Crystal & Space group & Method & Bulk modulus B$_0$ [GPa] & observed \\
\hline
AlCoY & No. 62 & PBEsol & 105 & - \\
C$_4$S$_6$ & No. 14 & r²SCAN+rVV10 & 14 & - \\
AlCo$_2$B$_2$ & No. 65 & r2SCAN & 229 & - \\
perovskite IrSrO$_3$ & - & r2SCAN & 190 & bulk modulus 187.1 GPa \\
Pt$_3$Ni$_5$ & No. 166 & r2SCAN & 215 & - \\
Ir$_5$Fe$_3$ & No. 65 & r2SCAN & 276 & - \\
Co$_3$FeTi$_2$Ge$_2$ & No. 224 & r2SCAN & 189 & - \\
ZnCu$_2$GeSe$_2$S$_2$ & No. 31 & r2SCAN & 74 & - \\